Computed values

NaAu2 (P6/mmm) was studied in PBEsol, where its phonon-limited basal-plane resistivity at room temperature equals 5.218 μΩ cm, its phonon contribution to the c-axis resistivity at room temperature equals 2.314 μΩ cm, its λep equals 0.186 and its average distance an electron travels between collisions at room temperature equals 31.18 nm.
HfNiGe (F-43m) was studied in PBEsol, where its mean atomic volume equals 16.1 A^3/atom.
Within PET-OMat-S (machine-learned potential), B2NP (Pmc21) is found to have a mean atomic volume of 8.7 A^3/atom.
rocksalt sodium bromide was studied in PBE, where its bulk modulus K equals 19 GPa. Experimentally, NaBr (Fm-3m) has a bulk modulus of 19.6 GPa (298 K, compressibility).
carbon (C) (Fd-3m) (+1% biaxial strain in the (001) plane) was studied in LDA, where its directionally averaged hole effective mass (harmonic mean) equals 0.338 m₀, its elastic strain energy equals 3.895 meV/atom and its mean in-plane stress (negative in compression) equals 11.66 GPa. When unstrained C (diamond, Fd-3m) is measured, the hole mass is 1.1 m_e (300 K).
Within HSE06, ScInGaN3 (P3m1) (+2.25% biaxial strain in the (0001) plane) is found to have a computed band gap of 2.55 eV.
ordered Ge0.25Si0.75 (P3m1) (+1.6% biaxial strain in the (0001) plane) was studied in GFN1-xTB (tight binding), where its electron band mass equals 0.31 m₀.
NiSi3P4 (I-42m) (+2% biaxial strain in the (001) plane, other dimensions held) was studied in PBEsol, where its elastic strain energy equals 10.24 meV/atom and its mean in-plane stress (negative in compression) equals 4.608 GPa.
Within HSE06@PBE, K4BeP2 (R-3m) is found to have a computed Eg (direct) of 1.947 eV.
Within PBEsol, γ-titanium monoaluminide is found to have a (ρλ)_ab of 8.043 10⁻¹⁶ Ω m² and a ρ × λ parallel to the c axis of 10.13 10⁻¹⁶ Ω m².
fluorite-type AuIn2 (+2% biaxial strain in the (111) plane) was studied in PBEsol, where its electronic DOS in a window of about ±0.2 eV centered on the Fermi energy equals 0.351 states/eV per atom, its average Fermi velocity equals 11.25 10⁵ m/s, its Drude plasma energy ħω_p averaged over directions equals 7.198 eV, its intraband plasma frequency ωp (E ∥ ab) equals 7.267 eV, its c-axis Drude plasma frequency equals 7.059 eV and its orientation-averaged ρλ product equals 11.68 10⁻¹⁶ Ω m².
YPd2Sn (Fm-3m) was studied in PET-OMAD-S (machine-learned potential), where its bulk modulus K equals 115 GPa.
Within r2SCAN, Nb2TaC3 (P-3m1) is found to have a bulk modulus K of 320 GPa.
HfWN2 (P-6m2) was studied in r2SCAN, where its electronic DOS in a window of about ±0.2 eV centered on the Fermi energy equals 0.113 states/eV per atom, its Voigt–Reuss–Hill shear modulus equals 209.0 GPa, its aggregate Young's modulus Y (VRH) equals 513.4 GPa, its second-order elastic constant C11 equals 604.8 GPa, its second-order elastic constant C12 equals 183.1 GPa and its second-order elastic constant C13 equals 156.0 GPa.
MgZn2SSe2 (I-4m2) was studied in PET-OMat-S (machine-learned potential), where its bulk modulus K equals 55 GPa.
zincblende zinc(II) oxide (+1.2% uniaxial strain along [110]) was studied in PBE+D3(BJ), where its mean atomic volume equals 12.2 A^3/atom. Measurements on unstrained ZnO (P63mc) find a volume of 11.80 Å³/atom (diffraction).
Within PBE, rubidium hexafluoronickelate(IV) (Rb2NiF6) (Fm-3m) is found to have a computed Eg (direct) of 1.790 eV.
ordered Sc0.5In0.5N (P-4m2) (+2% biaxial strain in the (001) plane) was studied in PBEsol, where its out-of-plane strain normal to (001) equals -3.114 %.
Within PBEsol, A15-type V3Ge is found to have a mean atomic volume of 13.0 A^3/atom. Experiment gives V3Ge (Pm-3n) a volume of 13.65 Å³/atom (diffraction).
ScGaAlN3 (I4mm) was studied in SCAN, where its directionally averaged hole effective mass (harmonic mean) equals 0.357 m₀.
Within r2SCAN, AuCuSn2 (P-3m1) is found to have an electronic DOS in a window of about ±0.2 eV centered on the Fermi energy of 0.300 states/eV per atom and an average Fermi velocity of 12.00 10⁵ m/s.
disodium telluride (Na2Te) (Fm-3m) was studied in PBEsol on HSE06 bands with spin–orbit coupling, where its electron mobility averaged over all directions at room temperature equals 132.9 cm2/V·s.
rocksalt titanium monocarbide (-0.8% biaxial strain in the (110) plane) was studied in GFN1-xTB (tight binding), where its mean atomic volume equals 9.7 A^3/atom. In the lab, unstrained TiC (Fm-3m) shows a volume of 10.13 Å³/atom (diffraction).
PtAlCu2 (I-4m2) was studied in EAM (force field) (remark: without LO-TO splitting), where its highest optical phonon frequency at Γ equals 304 cm-1.